First-principles data

* BrClIY [No. 2], -0.5% uniaxial strain along [010]: HSE06+D3(BJ) electron effective mass m* 1.12 mₑ
* tetragonal yttrium niobate [No. 88]: DFT (r2SCAN) volume per atom 12 Å³ per atom [lab value: YNbO4 (C2/c): volume 12.22 Å³/atom (diffraction)]
* C₁₀H₁₀F₆IN₂P [No. 12]: r2SCAN+D4 E_f -0.7 eV per atom
* LaZn2GaAl [Imm2], +1% biaxial strain in the (001) plane: DFT (PBEsol) volume per atom 19 Å³ per atom
* LiRhTlV [No. 216]: PET-OMat-S+D3(BJ) (machine-learned potential) volume per atom 15 Å³ per atom
* AlCu₂Ga₄InLa₂ [No. 25], +0.75% biaxial strain in the (100) plane: MACE-MPA-0 (machine-learned potential) strain energy 0.955 meV per atom, mean in-plane stress σ∥ (positive = tensile) 0.988 GPa
* CsGeSbI6 [P312]: MACE-MPA-0 (machine-learned potential) lowest ω_opt(Γ) (< 0 if imaginary) 22.87 cm-1
* C₄TaTi₂V₃ [No. 164], at 8 GPa: HISS (remark: doubtful: the cell isn't fully relaxed) magnetic moment 0.3 Bohr magnetons per atom
* AlH₅Na₂ [No. 123], +2.4% biaxial strain in the (110) plane: EV93 E_onset (α = 10 μm⁻¹) 5.294 eV, optical reflectivity at a wavelength of 589 nm 6.968 %, index of refraction n for 589 nm light 1.717, extinction coefficient at 589 nm 0.000, index of refraction n for 193 nm light 2.529, extinction coefficient at 193 nm 0.768
* In₄S₃Zn [No. 13]: DFT (r2SCAN) E_f -0.4 eV per atom
* Mo₃NbTa₂ [No. 166]: mBEEF near-Fermi-level density of states (DOS, window half-width ≈ 0.2 eV) 0.705 states/eV per atom
* Si₂TiZr₂ [No. 127]: WC near-Fermi-level density of states (DOS, window half-width ≈ 0.2 eV) 1.008 states/eV per atom
* SrPbF₆ (strontium hexafluoroplumbate) [No. 148], on the lattice of BaPbF6: r2SCAN+D3(BJ) electron effective mass m* 0.74 mₑ
* Li₂MoTe₄ [No. 121], at 1 GPa: evGW@r2SCAN calculated E_gap 1.1 eV
* D03 triiron silicide, +2.4% uniaxial strain along [001]: PBEsol+DMFT maximum long-time d-shell magnetic moment in the paramagnetic phase 2.294 μ_B, maximum short-time (τ = 0) d-shell moment 2.574 μ_B
* Ag₂GaInO₄ [No. 149]: DFT (r2SCAN) E_onset (α = 10 μm⁻¹) 3.388 eV, optical reflectivity at a wavelength of 589 nm 17.70 %, index of refraction n for 589 nm light 2.453, extinction coefficient at 589 nm 0.007, index of refraction n for 193 nm light 1.272, extinction coefficient at 193 nm 0.837
* BaLaMg₂Mn [No. 123]: SevenNet-l3i5 (machine-learned potential) second-order elastic constant C11 56.35 GPa, second-order elastic constant C12 9.96 GPa, second-order elastic constant C13 13.06 GPa, second-order elastic constant C33 127.5 GPa, second-order elastic constant C44 -0.07 GPa
* F₃Kr [No. 14]: r2SCAN+D3(BJ) volume per atom 16 Å³ per atom
* As₂NNi₂Sr₂ [No. 12], +2% uniaxial strain along [001]: HISS near-Fermi-level density of states (DOS, window half-width ≈ 0.2 eV) 0.405 states/eV per atom
* As₂GaIn₃Sb₂ [No. 25], -0.5% uniaxial strain along [010]: PET-OMat-S (machine-learned potential) strain energy 0.145 meV per atom, uniaxial stress (tension positive) -0.298 GPa
* InC4O2F2 [P-1]: DFT (PBEsol) electron effective mass m* 0.79 mₑ
* IrNi₅ [No. 12]: DFT (PBEsol) (remark: doubtful) magnetic moment 0.6 Bohr magnetons per atom
* InLu₅N₆ [No. 12]: DFT (PBEsol) directionally averaged hole effective mass (harmonic mean) 0.374 mₑ, G_VRH 131.2 GPa, Hill-averaged Young's modulus 317.7 GPa, isotropic Poisson ratio (VRH) 0.211, speed of sound (longitudinal, polycrystalline) 5.598 km s⁻¹
* Fe3Ge [Fm-3m]: WC magnetic moment 1.3 Bohr magnetons per atom [lab value: saturation moment per atom 1.323 μB (saturation magnetisation)]